DFT results

Ni2K3O4 (Cmcm) by r2SCAN+U => volume 15.9 Å³ per atom [experiment: volume 16.02 Å³/atom (diffraction)]